Calculated properties

According to r2SCAN meta-GGA, Na₃BN₂ [No. 14] has a lattice constant a of 5.673 Å, a lattice constant b of 7.879 Å and a cell parameter along the c axis of 7.808 Å. In the lab, it shows a = 5.724, b = 7.944, c = 7.893 Å (X-ray powder diffraction, on the paper's own axes).